Simulation summary

* Al$_{3}$As$_{2}$Sb in I$\bar{4}$m2, -1% (001) biaxial strain: DFT (r2SCAN) (remark: without LO-TO splitting) top zone-centre optical mode 380 cm⁻¹
* AlBiFe2O6 in R3: MACE-MPA-0 (machine-learned potential) (remark: without LO-TO splitting) top zone-centre optical mode 579 cm⁻¹
* fluorite-type ScH2 in Fm-3m: PET-OMAD-S (machine-learned potential) (remark: without LO-TO splitting) top zone-centre optical mode 1193 cm⁻¹
* HfTe$_{2}$ in P$\bar{3}$m1: vdW-DF-cx (remark: without LO-TO splitting) top zone-centre optical mode 183 cm⁻¹
* HfSiO$_{4}$ in Cmmm, uniaxial strain ε = +1.5% along [001]: PET-OMat-S (machine-learned potential) (remark: without LO-TO splitting) top zone-centre optical mode 829 cm⁻¹; vs experiment: unstrained HfSiO4 (I41/amd): highest zone-centre phonon 1022 cm⁻¹ (powder, Raman spectroscopy)
* hcp Cu in P6$_{3}$/mmc, at 9 GPa: EAM (force field) (remark: without LO-TO splitting) top zone-centre optical mode 262 cm⁻¹
* SrCaTi2O6 in I-42m, -2.4% biaxial strain in the (001) plane: DFT (r2SCAN) (remark: without LO-TO splitting) top zone-centre optical mode 857 cm⁻¹
* spinel Y2CdS4 in Fd-3m, -1.5% biaxial strain in the (001) plane: DFT (r2SCAN) (remark: without LO-TO splitting) top zone-centre optical mode 341 cm⁻¹
* ordered Ge$_{0.125}$Si$_{0.875}$ in Amm2, at 3 GPa: PET-OMAD-S (machine-learned potential) (remark: without LO-TO splitting) top zone-centre optical mode 515 cm⁻¹
* NiAs-type SnCu in P6$_{3}$/mmc, uniaxial strain ε = -3% along [0001]: PET-OMat-S (machine-learned potential) (remark: without LO-TO splitting) top zone-centre optical mode 244 cm⁻¹
* TlBr, freestanding sheet, both in-plane lattice constants changed by +3.2%: DFT (PBE) (remark: without LO-TO splitting) top zone-centre optical mode 114 cm⁻¹
* Pt$_{2}$Pd in P$\bar{3}$m1: EAM (force field) (remark: without LO-TO splitting) top zone-centre optical mode 177 cm⁻¹
* MoP in P6$_{3}$/mmc, +1% (0001) biaxial strain: DFT (LDA) (remark: without LO-TO splitting) top zone-centre optical mode 464 cm⁻¹; vs experiment: unstrained MoP (P-6m2): highest zone-centre phonon 409 cm⁻¹ (single crystal, Raman at room temperature)
* vacancy-ordered double perovskite Cs$_{2}$SnCl$_{6}$, fixed Tl$_{2}$SnCl$_{6}$ cell: DFT (PBE) (remark: without LO-TO splitting) top zone-centre optical mode 290 cm⁻¹; vs experiment: unstrained Cs2SnCl6 (vacancy-ordered double perovskite, Fm-3m): highest zone-centre phonon 308 cm⁻¹ (powder, Raman spectroscopy)
* TaAg in P4/nmm: rev-vdW-DF2 (remark: without LO-TO splitting) top zone-centre optical mode 163 cm⁻¹
* CoCl$_{2}$, freestanding sheet, both in-plane lattice constants changed by +1.2%: PET-OMat-S (machine-learned potential) (remark: without LO-TO splitting) top zone-centre optical mode 241 cm⁻¹